Ge2TiSe2Te2 (C2/m) by rev-vdW-DF2 (remark: doubtful: the cell's symmetry or starting geometry may have kept it from a lower structure) → cell volume per atom 27.4 Å^3/atom
Ba2Pd4AuBi3 intermetallic (P-4m2) by r2SCAN+SOC → heat of formation -0.62 eV/atom
Yb2PdAuSb2 (P-4m2) by GGA-PBEsol → bulk modulus 80 GPa
In4NP2As (P3m1) by PET-OMAD-S (machine-learned potential) → cell volume per atom 23.4 Å^3/atom
Y6ScInN8 (yttrium scandium indium nitride) (P2/m) by optB88-vdW (remark: doubtful: it includes the strain energy of another functional's geometry) → heat of formation -1.95 eV/atom
CoPtNi6Si8 (cobalt platinum nickel silicide) (Pm) by r2SCAN+rVV10 (remark: doubtful: it includes the strain energy of another functional's geometry) → heat of formation -0.52 eV/atom
Ca2Au2Cu3 intermetallic (C2/m), uniaxially strained by -2.4% along [001] by SevenNet-0 (machine-learned potential) → cell volume per atom 19.2 Å^3/atom
Cr2Co3Cu intermetallic (P4/mmm) by LDA → DOS within ~0.2 eV of E_F 1.226 states/eV per atom, maximum site-projected spin moment 0.016 Bohr magnetons
SrAuGe2 (strontium gold germanide) (Cmcm), ε_biax = -1% in the (001) plane by MACE-MPA-0 (machine-learned potential) → strain energy 1.106 meV per atom, ⟨σ_∥⟩ (tension positive) -0.764 GPa
HfNbS2Te2 (P3m1) by rVV10 → DOS within ~0.2 eV of E_F 0.642 states/eV per atom
Cr3Rh4 (I4/mmm), +3% biaxial strain in the (001) plane, other dimensions held by GGA-PBEsol → DOS within ~0.2 eV of E_F 1.117 states/eV per atom, strain energy 41.05 meV per atom, ⟨σ_∥⟩ (tension positive) 16.14 GPa
Fe3Pt4In intermetallic (Pmmm) by rMGGAC (remark: doubtful) → DOS within ~0.2 eV of E_F 0.968 states/eV per atom, spin polarization near E_F -12.09 %, maximum site-projected spin moment 3.350 Bohr magnetons
Ca4Se3 (calcium selenide) (R-3m) by GGA-PBEsol → bulk modulus 40 GPa
PuSn3 (Pm-3m) by MACE-MPA-0 (machine-learned potential) (remark: not the ground state) → cell volume per atom 25.6 Å^3/atom; vs experimental value: volume = 24.81 Å³/atom (diffraction)
CoCuAl intermetallic (P3m1) by HSE → computed electronic band gap 0.00 eV
Li2CdSi (lithium cadmium silicide) (F-43m) by mTASK → computed electronic band gap 1.12 eV
Zn3SeTe2 (Cc) by PET-MAD-S 1.6 (machine-learned potential) → heat of formation -0.68 eV/atom
Zn6SnSSe6 (R3m) by GGA-PBEsol → computed electronic band gap 0.51 eV
C17H22B10 (P-1), at a pressure of 2 GPa by r2SCAN+D3(BJ) → a-axis length 6.474 Å, unit-cell parameter b 11.37 Å, unit-cell parameter c 12.01 Å, density 1.403 g/cm^3, average nearest-neighbor distance ⟨d_NN⟩ 1.162 Å, shortest H–neighbor distance in the first coordination shell 1.076 Å; vs experimental value: C17H22B10 (P-1): a = 6.971, b = 11.76, c = 12.98 Å (single crystal, 293 K, single-crystal X-ray diffraction, on the paper's own axes)
vacancy-ordered double perovskite Rb2SeBr6 (Fm-3m), -2.4% uniaxial strain along [111] by GGA-PBEsol → cell volume per atom 31.5 Å^3/atom
černýite (Cu2CdSnS4) by r2SCANh → cell volume per atom 21.2 Å^3/atom
W2TiMoS8 (tungsten titanium molybdenum sulfide) (P3m1), ε_biax = -0.8% in the (0001) plane by r2SCAN+rVV10 → a-axis length 3.183 Å, unit-cell parameter c 24.78 Å, density 5.865 g/cm^3, average nearest-neighbor distance ⟨d_NN⟩ 2.405 Å, shortest W–neighbor distance in the first coordination shell 2.410 Å, d_max from W to its first coordination shell 2.410 Å
SrCa3Mg4 (P4/mmm) by GGA-PBEsol → lowest optical phonon frequency at Γ (imaginary shown as negative) 51.01 cm^-1
Pd6AuCu (P4/mmm) by MACE-MPA-0 (machine-learned potential) (remark: without LO-TO splitting) → ω_max(Γ) 198 cm^-1
B19 TiPt (Pmma), ε_biax = +1% in the (100) plane by GGA-PBEsol → computed electronic band gap 0.00 eV
Pb4Zn3Se7 (lead zinc selenide) (R3m), at a pressure of 4 GPa by PET-OMAD-S (machine-learned potential) → cell volume per atom 22.3 Å^3/atom
PdNiSn intermetallic (P4/nmm) by MACE-MPA-0 (machine-learned potential) → lowest optical phonon frequency at Γ (imaginary shown as negative) 51.40 cm^-1
C2N4O4Se3 (C2/c) by rVV10 (remark: doubtful) → directional harmonic mean hole mass ⟨1/m_h*⟩⁻¹ 2.262 m0
tetragonal YNbO4 (I41/a) by LDA → cell volume per atom 11.8 Å^3/atom; vs experimental value: YNbO4 (C2/c): volume = 12.36 Å³/atom (diffraction)
Li2CdSTe (P3m1) by GGA-PBEsol → electron effective mass m* 0.17 m0
CsCoS2 (Immm), -1.5% biaxial strain in the (100) plane by r²SCAN → cell volume per atom 28.6 Å^3/atom
EuZnIn intermetallic (Imm2), ε_biax = -0.8% in the (001) plane by GGA-PBEsol → spin polarization near E_F 74.70 %, maximum site-projected spin moment 6.806 Bohr magnetons, strain energy 0.857 meV per atom, ⟨σ_∥⟩ (tension positive) -0.733 GPa